Cu₂GaAlO₄ in P-3m1 (biaxially strained by +3.6% in the (10-10) plane, cell otherwise fixed) was studied in B3LYP, where its calculated minimum direct band gap equals 4.060 eV. Within rVV10, rutile germanium(IV) oxide (at a pressure of 2.5 GPa) is found to have a calculated minimum direct band gap of 1.048 eV. Experiment gives GeO2 (rutile, P42/mnm) at ambient pressure a band gap of 4.68 eV (10 K, optical absorption).